First-principles data

ZnIn₂GeO₆ [P-6m2, #187]; MACE-MPA-0 (machine-learned potential); elastic stiffness c44 56.67 GPa; Poisson's ratio (Hill) 0.343; polycrystalline longitudinal sound velocity 5.208 km s⁻¹; isotropic aggregate VS 2.548 km s⁻¹; Debye temperature derived from elastic moduli 367.2 K
Ni₄SiGe₃ [Pm, #6], shear strain of +2.4% between the [001] and [010] directions; r2SCAN+rVV10; near-Fermi-level density of states (DOS, window half-width ≈ 0.2 eV) 0.272 states/eV per atom
willemite-II trisilicon tetranitride, -1% strain applied along the [111] axis; PET-OMAD-S (machine-learned potential); strain energy Es 1.416 meV atom⁻¹; tension-positive uniaxial stress -4.767 GPa
Ca₂NH (dicalcium nitride hydride) [P-3m1, #164]; GGA-PBE; average volume per atom 16.4 Å3/atom; vs experimental value: Ca2NH (Fd-3m): volume 16.28 Å³/atom (293 K, diffraction)
TaSi₂C₃ [P3m1, #156], -2.4% (0001) biaxial strain; GGA-PBEsol; average volume per atom 11.1 Å3/atom
VFe₂ [P-3m1, #164]; GGA-PBEsol; magnetization M 0.58 μ_B/atom
WO3 [Cmcm]; GGA-PBE; directional harmonic mean hole mass ⟨1/mh*⟩⁻¹ 1.726 m_e
Ba₂MnCrO₆ [P4/mmm, #123]; HSE06 (remark: not the ground state); magnetization M 0.50 μ_B/atom
HfTiV₂O₈ [Imm2, #44]; r2SCAN+D3(BJ)-ATM; formation energy from the elements -3.05 eV per atom
B2 RhFe; GGA-PBE; magnetization M 2.10 μ_B/atom; vs experimental value: saturation moment per atom 1.85 μB (CsCl-type, polycrystal, 52.0 at.% Rh; high-temperature ferromagnetic phase, extrapolated to 0 K, magnetization)
westerveldite (iron monoarsenide), -2.4% (010) biaxial strain; r²SCAN (remark: doubtful); near-Fermi-level density of states (DOS, window half-width ≈ 0.2 eV) 0.138 states/eV per atom
CaPt5 [P6/mmm], +1% biaxial strain in the (11-20) plane; r²SCAN; near-Fermi-level density of states (DOS, window half-width ≈ 0.2 eV) 0.555 states/eV per atom
SrPbTi₂O₆ [Pmm2, #25], +0.8% (100) biaxial strain; GGA-PBEsol; longest Pb–neighbour distance in the first coordination sphere 2.558 Å; perpendicular strain ε⊥ along the (100) normal -0.520 %
Bi2Pd [I4/mmm]; PBE+D3(BJ); average volume per atom 24.0 Å3/atom; vs experimental value: volume 24.46 Å³/atom (diffraction)
SnGe₂Si₃N₈ [Pm, #6], +1.2% (001) biaxial strain; GGA-PBEsol; cell parameter a 7.948 Å; unit cell dimension b 3.080 Å; c-axis length 7.985 Å; mass per unit volume 4.507 g/cc; mean nearest-neighbor separation 1.781 Å; min. N–1NN distance 1.691 Å
Cd3Hg3Se2Te4 [P3m1]; PBE+D3(BJ) (remark: doubtful: it includes the strain energy of another functional's geometry); formation energy from the elements -0.33 eV per atom